PET-OMat-S (machine-learned potential) run on γ-SnF₂ finished: average volume per atom = 19.4 Å³/atom [experiment: SnF2 (P212121): volume = 18.11 Å³/atom (diffraction)]
DFT (PBEsol) run on Ta3Nb4Ru7 (P4mm), +2.25% biaxial strain in the (001) plane, other dimensions held finished: calculated bandgap energy = 0.00 eV
PET-MAD-S 1.6 (machine-learned potential) run on Ge₇Si (No. 25), +3% biaxial strain in the (100) plane finished: energy relative to the unstrained structure = 16.51 meV/atom, half-trace of the in-plane stress tensor (compression negative) = 3.809 GPa
GFN1-xTB (tight binding) run on B₆P₅As (No. 8) finished: incompressibility = 161 GPa